{"formula": "Ca₄Pt₃", "sg": "P4/mmm, #123", "case": "wavelength: 633, thickness: 10", "xc": "PBEsol, for the best-conducting or the mean polarisation", "energy of the lowest plasmon for the best-conducting or the mean polarisation [eV]": 10.06}
{"formula": "AgAu", "sg": "P4/nmm, #129", "xc": "r2SCAN", "formation energy [eV/atom]": -0.04, "observed": "Ag0.5Au0.5 (alloy, Fm-3m): formation enthalpy -0.95 kcal/mol (solid solution)"}
{"formula": "Ba3Pd2Bi2S", "sg": "Cmcm", "xc": "r2SCAN", "spin polarisation of the current, negative for the minority spin [%]": 0.0, "lowest plasma frequency of any direction [eV]": 1.18, "highest plasma frequency of any direction [eV]": 2.81, "resistivity times mean free path [10⁻¹⁶ Ω m²]": 47.0, "resistivity times mean free path, along the best axis [10⁻¹⁶ Ω m²]": 29.2, "resistivity times mean free path, along the worst axis [10⁻¹⁶ Ω m²]": 105.5}
{"formula": "KN3", "sg": "C2/m", "xc": "r²SCAN, of the electrons alone, at long wavelengths", "birefringence": 0.404, "refractive index": 1.584, "observed": "KN3 (I4/mcm): size of the birefringence 0.14 (at 589 nm, approximate value)"}
{"formula": "PdIBr", "sg": "Pmn21", "xc": "HSE06+D3", "magnetic moment [μB/atom]": 0.00}
{"formula": "TaFeP", "sg": "Pnma, #62", "xc": "r²SCAN, for the best-conducting or the mean polarisation", "energy of the lowest plasmon for the best-conducting or the mean polarisation [eV]": 23.77}
{"formula": "Ca₄PdCd₃", "sg": "Im3̄m, #229", "xc": "PBEsol", "formation energy [eV/atom]": -0.38}
{"formula": "NbSiO3(PO4)", "sg": "P21", "xc": "r2SCAN", "remark": "without LO-TO splitting", "highest zone-center phonon [cm-1]": 1277}
{"formula": "MgPd2Hg", "sg": "P4/mmm", "xc": "PBEsol", "phonon-limited resistivity at 300 K along the best direction [μΩ cm]": 3.64, "ratio of the highest to the lowest resistivity by direction": 1.59, "phonon-limited resistivity at 77 K by Ziman's formula [μΩ cm]": 0.96, "rise of the phonon-limited resistivity with temperature at 300 K [% per K]": 0.35, "Drude lifetime of the electrons at 300 K [fs]": 23.5, "plasma energy in PBEsol [eV]": 6.56}
{"formula": "Cd₃BeTe₄", "sg": "P4̄3m, #215", "xc": "r2SCAN", "magnetic moment [μB/atom]": 0.00}
{"formula": "SrCuSeF", "sg": "P4/nmm, #129", "xc": "r²SCAN+rVV10 with independent particles and HSE06's gap, at 589 nm", "birefringence at 589 nm, if that lies below the direct gap": 0.193, "refractive index at 589 nm, if that lies below the direct gap": 2.44}
{"formula": "NaLi3Zn2Cl8", "sg": "P1", "xc": "r²SCAN+rVV10", "lowest optical vibration at Γ [cm⁻¹]": 49, "highest vibration at Γ, with the longitudinal shift [cm⁻¹]": 418, "mean frequency of the polar vibrations [cm⁻¹]": 182}
{"formula": "SrLaPt2Sb2", "sg": "P-3m1", "xc": "r2SCAN", "resistivity at 300 K [μΩ cm]": 27.4}
{"formula": "ZrMoSb", "sg": "I4/mmm, #139", "xc": "r²SCAN, for the best-conducting or the mean polarisation", "energy of the lowest plasmon for the best-conducting or the mean polarisation [eV]": 18.88}
{"formula": "SrSnO₃", "sg": "Imma, #74", "xc": "HSE06", "theoretical band gap [eV]": 3.54, "observed": "SrSnO3 (orthorhombic perovskite, Pnma): band gap 4.27 eV (indirect)"}
{"formula": "ZrBeB", "sg": "P6₃/mmc, #194", "xc": "r²SCAN+rVV10", "formation energy [eV/atom]": -0.64}
{"formula": "BaCdAsF", "sg": "P4/nmm, #129", "xc": "r²SCAN+rVV10", "volume [Å³/atom]": 23.0}
{"formula": "Ta₂MoH₂", "sg": "I4/mmm, #139", "xc": "r2SCAN", "theoretical band gap [eV]": 0.00}
{"formula": "HfPdSb", "sg": "Pnma, #62", "xc": "r2SCAN", "density [g/cm³]": 11.64, "energy above competing phases [meV/atom]": 117, "cohesive energy [eV/atom]": 4.96, "states at Fermi level [per eV per atom]": 0.33}
{"formula": "Ti₂W₄Tc", "sg": "Cmmm, #65", "xc": "r2SCAN", "volume [Å³/atom]": 15.5}
{"formula": "Ga₃Al₄Si₃As₆", "sg": "R3m, #160", "xc": "PBEsol, quasi-harmonic to first order", "mean linear thermal expansion at 300 K by PBEsol [10⁻⁶/K]": 3.2, "mean linear thermal expansion from 300 to 1000 K by PBEsol [10⁻⁶/K]": 4.0, "mean Grüneisen parameter at 300 K by PBEsol": 0.41, "thermal pressure coefficient at 300 K by PBEsol [MPa/K]": 0.68}
{"formula": "TcIr₃PtBe₃", "sg": "Amm2, #38", "xc": "r2SCAN", "density [g/cm³]": 15.38, "energy above competing phases [meV/atom]": 193, "cohesive energy [eV/atom]": 5.99, "states at Fermi level [per eV per atom]": 0.24}
{"formula": "C15 SrPd₂", "xc": "PBEsol", "formation energy [eV/atom]": -0.63}
{"formula": "SrZnPF", "sg": "P4/nmm, #129", "xc": "G0W0@r²SCAN", "least direct gap by G0W0 from r2SCAN [eV]": 2.02, "excess of the least direct gap over the band gap by G0W0 from r2SCAN [eV]": 0.00}
{"formula": "FeSi-type ZrSb", "xc": "r²SCAN+rVV10", "share of sunlight that a flat surface absorbs [%]": 51, "plasmonic quality −ε1/ε2 at 532 nm": 0.00, "reflectance at 532 nm [%]": 46, "transmittance of daylight through a film 10 nm thick [%]": 26}
{"formula": "IrPd₆Pt₉P₂", "sg": "C2/m, #12", "xc": "r2SCAN", "density [g/cm³]": 16.40, "energy above competing phases [meV/atom]": 39, "cohesive energy [eV/atom]": 5.17, "states at Fermi level [per eV per atom]": 0.85}
{"formula": "BaRhH₃", "sg": "Pm3̄m, #221", "xc": "r2SCAN", "density [g/cm³]": 6.77, "energy above competing phases [meV/atom]": 67, "cohesive energy [eV/atom]": 3.41, "states at Fermi level [per eV per atom]": 0.20}
{"formula": "Nb₂Se₃", "sg": "P2₁/m, #11", "xc": "r²SCAN+rVV10", "theoretical band gap [eV]": 0.00, "observed": "band gap 0 eV (a metal, no gap)"}
{"formula": "LiCuHfS₃", "sg": "Cmc2₁, #36", "xc": "r2SCAN", "density-of-states mass of the holes [mₑ]": 2.11, "holes' distance to the next band at their edge [eV]": 0.35, "holes' least distance to the next band, among the states near their edge [eV]": 0.22, "limited density-of-states mass of the electrons [mₑ]": 0.88}
{"formula": "NaSc₄Se₅", "sg": "I4/m, #87", "xc": "r²SCAN+rVV10", "formation energy [eV/atom]": -1.83}
{"formula": "Ba₃NTe", "sg": "P6₃/mmc, #194", "xc": "PBE", "volume [Å³/atom]": 33.1}
{"formula": "D022 TaGa₃", "xc": "PBE", "formation energy [eV/atom]": -0.16}